Calculated properties

Compound & Space group & Case & Theory & Computed smallest direct gap [eV] & lab value \\
\hline
GeHfO$_{3}$ & Pm-3m, #221 & at 3 GPa & PBE & 1.910 & - \\
LaInSeTe & R3m, #160 & - & HSE06@PBE & 1.868 & - \\
CsKHCl & P4mm, #99 & under uniaxial strain of +1.2% in the [001] direction & LDA & 2.983 & - \\
Ga2AlN3 & P3m1 & +1.5% biaxial strain in the (0001) plane & HSE06@PBE & 3.331 & Ga2AlN3 (alloy, P63mc): band gap 4.09 eV (film, photoluminescence peak) \\